When a sheet of Ag4BrClI2 (space group I4mm) (2 layers) is calculated with PBE+D3(BJ) (remark: doubtful), the electron affinity (EA) is 4.96 eV.
We ran RPBE on a (101̄0) slab of TlBiTe₂ (space group R3̄m) (5.3 Å film) (remark: doubtful: it includes the strain energy of another functional's geometry) and found that its surface energy σ is 0.17 J/m^2.
When a (1 1 1) slab of RhAl₃ (space group Pm3̄m) (4.4 Å film) is calculated with DFT (LDA), the calculated band-gap energy is 0.00 eV.
When a neutral Ga monovacancy (VGa) (next to 4 P) in AlInGa₂P₃As (space group Pm) (32-atom cell) is calculated with DFT-PBEsol, the average nearest-neighbor outward relaxation at the defect site is -0.162 Å and the greatest distance moved by any host atom is 0.428 Å.
When Ca₄Si₅Ge₃ (space group R3m) is calculated with DFT (r2SCAN), the ρ is 3.125 g cm⁻³, the average nearest-neighbor distance ⟨d_NN⟩ is 2.658 Å, the length of lattice vector a is 7.770 Å, the cell length c is 15.81 Å, the mean interatomic distance between silicon and its 3 nearest neighbouring atoms is 2.452 Å and the mean interatomic distance between germanium and its 3 nearest neighbouring atoms is 2.473 Å.
When the (11-20) surface of Zn5S3Se2 (space group R3m) (5.9 Å film) is calculated with DFT-PBE, the calculated band-gap energy is 2.34 eV.
When SiGe₅N₈ (space group I4̄) is calculated with DFT-PBEsol, the length of lattice vector a is 6.799 Å and the cell length c is 6.741 Å.
We ran r2SCAN+D4 on a (0001) slab of α-Al₂O₃ (space group R3̄c) (6.6 Å film) and found that its E_vac − E_VBM is 7.24 eV.
When a (101̄0) slab of wurtzite GaP (space group P6₃mc) (13.3 Å film) is calculated with revPBE, the calculated band-gap energy is 1.40 eV. Experimentally, GaP (P63mc) has a band gap of 2.19 eV (nanostructure, film, 10 K, photoluminescence excitation).
When In₄Se₃S (space group P3m1) is calculated with HSE06@PBE, the calculated widest gap in the density of states around E_F is 1.026 eV and the calculated energy gap between occupied and unoccupied states is 1.026 eV.
When a (1 0 0) slab of ferroelectric orthorhombic HfO₂ (10.5 Å film) is calculated with DFT (LDA) (remark: doubtful: it includes the strain energy of another functional's geometry), the surface energy σ is 1.90 J/m^2.
When CsCl-type CsH (space group Pm3̄m) is calculated with HSEsol, the calculated min. direct gap is 3.505 eV. When CsH (Fm-3m) is measured, the band gap is 4.4 eV (at zero pressure).